Computed values

OFR2 run on CuZnTe2 (P3m1, No. 156) finished: density of electronic states g(E) within roughly 0.2 eV on either side of the Fermi level = 0.504 states/eV per atom, mean magnitude of the group velocity on the Fermi surface = 4.529 10⁵ m/s
PBEsol run on LuScAg4O8 (I-4, No. 82) finished: mean atomic volume = 11.7 Å³ per atom
r2SCAN run on IrAg2Zn5 (C2/m, No. 12), Fe atom occupying an Ir lattice site (Fe_Ir), site fraction 1/4 finished: a-axis length = 5.585 angstrom, lattice parameter b = 5.587 angstrom, unit-cell parameter c = 7.954 angstrom, mean dopant-site bond length (CN = 12) = 2.692 angstrom, volumetric strain based on volume per atom = -0.205 %
HSE06 run on Ba2PdPH (P21/m, No. 11) finished: mean atomic volume = 25.6 Å³ per atom
rMS-RPBEl run on Mg2Pt (I4/mcm, No. 140) (remark: doubtful: it includes the strain energy of another functional's geometry) finished: E_f = -0.70 eV per atom [measured: formation enthalpy -195.6 kJ/mol (powder, 298 K, solution calorimetry in tin)]
LDA run on TiSn4S5Se5, neutral S-on-Se antisite (site 5 of 5) in a sheet, 30-atom cell (remark: doubtful) finished: electron affinity (EA) = 5.99 eV
r²SCAN+SOC run on BaRh2Ge2 (I4/mmm, No. 139), As atom occupying a Ge lattice site (As_Ge), 25% As doping finished: density of electronic states g(E) within roughly 0.4 eV on either side of the Fermi level = 0.380 states/eV per atom
DSH run on alpha-SrTa2O6 finished: calculated maximum bandgap in the neighbourhood of the Fermi energy = 5.997 eV, calculated HOMO-LUMO gap = 5.997 eV [measured: band gap 4.4 eV (orthorhombic)]
r2SCAN run on FeCo2Pt (I-4m2), (100) surface, 3.6 Å film finished: work function φ = 4.57 eV
r²SCAN+rVV10 run on B20 RuSi, Cr atom occupying a Ru lattice site (Cr_Ru), site fraction 1/16 finished: calculated HOMO-LUMO gap = 0.000 eV
LDA run on D022 VAl3 (100), 7.5 Å slab finished: net magnetization = 0.10 μB per atom
MACE-MPA-0 (machine-learned potential) run on ScPt4Al3 (R-3m, No. 166) finished: mean atomic volume = 15.7 Å³ per atom
HSE06 run on CdBiAsO5 (P-1, No. 2) finished: 50th-percentile optical transition energy = 8.865 eV
vdW-DF2 run on Ni2GeO4 (Fd-3m), B substituting for Ge, 1 in 4 finished: M_tot per cell = 15 μ_B, largest single-site spin moment (m_max) = 1.482 μ_B
PBEsol run on HfZr4Zn5 (110) (P4/mmm, No. 123), 4.6 Å slab (remark: doubtful: this method may have relaxed the cell to another structure than the given one) finished: density of electronic states g(E) within roughly 0.2 eV on either side of the Fermi level = 1.407 states/eV per atom
r²SCAN+SOC run on Ta13Nb3 (Amm2) finished: density of electronic states g(E) within roughly 0.4 eV on either side of the Fermi level = 1.290 states/eV per atom